DFT results

At the PBE level, ordered Cs₀.₅Rb₀.₅Cl₄ (#7) ((100) in-plane biaxial strain of -0.75%) shows a length of lattice vector b of 7.517 Å, a calculated density of 2.453 g/cm³, a ⟨dNN⟩ of 2.486 Å and a minimum first-shell distance around Cs of 3.496 Å.
According to PBEsol, CuSbF₄ (#65) (at 6 GPa) (remark: doubtful) has a length of lattice vector b of 6.590 Å, a lattice parameter c of 3.681 Å, a minimum first-shell distance around Cu of 1.982 Å and a longest Cu–neighbour distance in the first coordination sphere of 2.231 Å.
As measured, GeSe (Pnma) has a = 10.818, b = 3.833, c = 4.388 Å (powder XRD, on the paper's own axes). As measured, unstrained GeSe (Pnma) has a density of 5.6 g/cm³. At the r2SCAN+rVV10 level, α-GeSe (Pnma) (-1.5% uniaxial strain along [001]) shows a length of lattice vector b of 3.826 Å, a lattice parameter c of 4.467 Å, a calculated density of 5.342 g/cm³, a ⟨dNN⟩ of 2.555 Å, a minimum first-shell distance around Se of 2.555 Å and a longest Se–neighbour distance in the first coordination sphere of 2.566 Å.
Experiment gives NaOH (Cmcm) b = 11.378 Å (294 K, X-ray diffraction, on the paper's own axes). According to PBE, alpha-sodium hydroxide (remark: doubtful) has a length of lattice vector b of 11.47 Å and a ⟨dNN⟩ of 1.426 Å.
According to PBE, AuCuO (#67) (remark: doubtful) has a length of lattice vector b of 6.984 Å and an average distance from the Au site to its 2 nearest neighbors of 2.099 Å.
According to PBEsol, a two-dimensional (2D) nanosheet of germanium monosulfide (GeS) (uniaxial strain of +0.8% in the sheet plane, transverse to the shortest primitive vector) (remark: doubtful) has a length of lattice vector b of 4.041 Å.
At the r2SCAN+D3(BJ) level, MnC₂O₆ (#14) ((001) in-plane biaxial strain of +2.4%) (remark: doubtful) shows a length of lattice vector b of 6.874 Å and an out-of-plane strain normal to (001) of -2.155 %.
According to PBEsol, Y₆CoBr₁₀ (#2) (uniaxial strain ε = -1% along [100]) (remark: doubtful: the cells may differ in a second way, such as a distortion that only some of them made, so their differences needn't come from the stated change) has a length of lattice vector b of 8.930 Å, a lattice parameter c of 8.884 Å, a calculated density of 4.576 g/cm³, a ⟨dNN⟩ of 2.736 Å, a minimum first-shell distance around Co of 2.503 Å and a longest Co–neighbour distance in the first coordination sphere of 2.621 Å.